Computed values

- Zn2LaSi2 (P4/mmm, no. 123): HSE12s calculated bandgap energy 0.00 eV
- CaAuGa6 (P4/mmm), at 20 GPa: r2SCAN+D3(BJ) calculated bandgap energy 0.00 eV
- CuAu-ordered CuGaS2 (P-4m2): HSE06 calculated bandgap energy 1.78 eV; vs expt.: CuGaS2 (I-42d): band gap 2.43 eV
- Ba2BiInS5 (Cmc21): HSE06 calculated bandgap energy 2.37 eV; vs expt.: band gap 1.55 eV (UV-vis-NIR optical absorption)
- RhAuCd2In2 (P4/mmm, no. 123): HSE12s calculated bandgap energy 0.00 eV
- ordered IrIn0.2Al0.8 (P4/mmm, no. 123): HSE06 calculated bandgap energy 0.00 eV
- CrTiNbN3 (P3m1, no. 156), biaxially strained by +2.25% in the (10-10) plane, cell otherwise fixed: PBEsol calculated bandgap energy 0.00 eV
- LiNbCoAl (F-43m, no. 216), ε_[110] = -0.8%, uniaxial: WC calculated bandgap energy 0.46 eV
- LiSc2BiO6 (R3, no. 146), ordered R3 structure with 100% unlike-atom pairs: PBEsol calculated bandgap energy 1.99 eV
- Zn2LaAuTe4 (P2/m): HSE06 (remark: doubtful) calculated bandgap energy 0.35 eV
- ordered AlP0.875As0.125 (Fmm2, no. 42): GW (G0W0 from r2SCAN) calculated bandgap energy 2.36 eV
- Ba2Li6In (P-3m1, no. 164), ε_[0001] = +3%, uniaxial: PBEsol calculated bandgap energy 0.00 eV
- hexagonal gadolinium oxide (P-3m1, no. 164), +1% biaxial strain parallel to (10-10): r2SCAN calculated bandgap energy 4.13 eV; vs expt.: unstrained Gd2O3 (bixbyite, Ia-3): band gap 5.3 eV
- CoNi2Sn (P4/mmm, no. 123), constrained to the RhNi2Sn lattice: TASK calculated bandgap energy 0.00 eV
- V2CO (P63/mmc): PBEsol+DMFT calculated bandgap energy 0.00 eV
- Nb4W2CoAg (R-3m, no. 166), constrained to the Nb4W2CoCu lattice: HSE06 calculated bandgap energy 0.00 eV